r²SCAN0 gives CrF$_{2}$ in P2$_{1}$/c (+2.4% biaxial strain in (100), no Poisson relaxation) a largest atomic spin magnetic moment of 3.789 μB. Measurements on CrF2 (P21/c) find an ordered moment of 3.6 μB (for Cr, give or take 0.2, at 1.9 K, by neutron diffraction, on a powder). PBEsol gives ordered Sn$_{0.25}$Ge$_{0.75}$O$_{2}$ in P2 (ε_[001] = +1%, uniaxial) a mean atomic volume of 9.9 A^3/atom.